| Compound | Space group | Case | Theory | Remark | Result | experimental value |
|---|---|---|---|---|---|---|
| In<sub>3</sub>Al<sub>2</sub>GaSe<sub>6</sub> | - | 2D form, +1.5% biaxial strain in its plane | PBEsol | - | mean distance to the nearest neighbour 2.557 Å; height between the outermost atoms 5.064 Å; shortest distance from Ga to its first shell of neighbours 2.549 Å; longest distance from Ga to its first shell of neighbours 2.627 Å | - |
| PtAu | P-6m2 | +1% uniaxial strain along [0001] | PET-OMat-S (machine-learned potential) | - | energy relative to the unstrained cell 0.747 meV/atom; uniaxial stress, positive in tension 1.414 GPa | - |
| PtCu<sub>2</sub> | C2/m | +3% biaxial strain in the (001) plane | LDA | - | volume 12.7 Å³ per atom | - |
| PrMn<sub>6</sub>In<sub>2</sub>Sn<sub>4</sub> | P6/mmm | - | PBE | - | lattice constant a 5.551 Å; lattice constant c 9.085 Å | - |
| O3-NaCoO<sub>2</sub> | R-3m | - | PBE | doubtful | static dielectric constant 11.0 | - |
| Nb<sub>3</sub>Sb | Pm-3n | -3.6% biaxial strain in the (001) plane, other dimensions held | LDA | - | mean distance to the nearest neighbour 2.598 Å; shortest distance from Nb to its first shell of neighbours 2.492 Å; longest distance from Nb to its first shell of neighbours 3.155 Å | - |
| delta′-Ti2N | I41/amd | -2% biaxial strain in the (001) plane | GFN1-xTB (tight binding) | - | volume 12.1 Å³ per atom | unstrained Ti2N (I41/amd): volume = 12.58 Å³/atom (diffraction) |
| MgCdZn<sub>3</sub>Se<sub>5</sub> | R3m | on the lattice of MgCdZn3S5 | RPBE | - | hole mass (harmonic mean over directions) 0.445 m_e | - |
| ZrHfO<sub>4</sub> | I-4m2 | +3% biaxial strain in the (001) plane, other dimensions held | PBEsol | - | lowest optical phonon at the zone centre (negative if imaginary) 116.1 cm⁻¹; mean electronic relative permittivity 4.325; long-wavelength refractive index (mean over directions) 2.080; birefringence (extraordinary less ordinary index) -0.019 | - |
| Zn2SeTe | R3m | +2.4% biaxial strain in the (0001) plane | PET-MAD-S 1.6 (machine-learned potential) | - | volume 26.5 Å³ per atom | - |
| cubic double perovskite Sr<sub>2</sub>GaSbO<sub>6</sub> | - | -1% biaxial strain in the (110) plane | PBEsol | - | volume 12.1 Å³ per atom | - |
| FeAs | Pnma | on the lattice of FeP | vdW-DF-cx | - | theoretical band gap 0.00 eV | - |